Simulation summary

With revPBE, we obtain for BaLa2In2S7 in Pbam a computed bandgap of 1.42 eV.
Calculations on indium monoiodide in Cmcm, no. 63 (on the r2SCAN+rVV10 structure) with PBE0 yield a computed bandgap of 1.98 eV.
With HSE06, we obtain for yttrium vanadate in I4₁/amd, no. 141 a computed bandgap of 4.59 eV. Experimentally, YVO4 (I41/amd) has a band gap of 3.8 eV.
Calculations on tetragonal strontium molybdate(VI) (on the r2SCAN structure) with DD-r²SCANH with spin-orbit coupling yield a computed bandgap of 6.65 eV.
Calculations on Rb3Ti3O(PO4)3(P2O7) in Pca21 with PBE0 yield a computed bandgap of 5.17 eV. In the lab, it shows a band gap of 3.54 eV (orthorhombic, UV-Vis diffuse reflectance).
With DD-RSH-CAM with spin-orbit coupling, we obtain for Zn₂MoO₇Te in P2₁, no. 4 (on the r2SCAN structure) a computed bandgap of 6.16 eV.
Calculations on potassium trihydrogen selenite in Pbcn, no. 60 with HSEsol yield a computed bandgap of 6.33 eV. In experiments on it, the optical gap is 4.88 eV (single crystal, 293 K, optical absorption edge).
Calculations on rock-salt rubidium chloride (on the r2SCAN+rVV10 structure) with an optimally tuned hybrid with spin-orbit coupling yield a computed bandgap of 8.88 eV. Experiment gives RbCl (Fm-3m) a band gap of 8.5 eV.
Calculations on post-perovskite PtCaO₃ with optB86b-vdW yield a computed bandgap of 1.23 eV.
Calculations on Bi₂SrO₆ in P3̄1m, no. 162 (on the r2SCAN structure) with G₀W₀@r²SCAN, plus r²SCAN's shift by spin-orbit coupling yield a computed bandgap of 3.14 eV. Experiment gives Bi2SrO6 (P-31m) a band gap of 1.93 eV (PbSb2O6 type).
Calculations on Pb₇O₇BBr₃ in C2/c, no. 15 with HSE06+D3 yield a computed bandgap of 2.69 eV.
Calculations on alpha-caesium antimony chloride in P321, no. 150 (on the r2SCAN+rVV10 structure) with an optimally tuned hybrid with spin-orbit coupling yield a computed bandgap of 3.63 eV. As measured, it has an optical gap of 2.96 eV (powder, diffuse reflectance).